Calculated properties

LDA gives beta-anhydrous magnesium chloride a mean atomic volume of 21 Å³/atom. As measured, it has a volume of 22.68 Å³/atom (diffraction).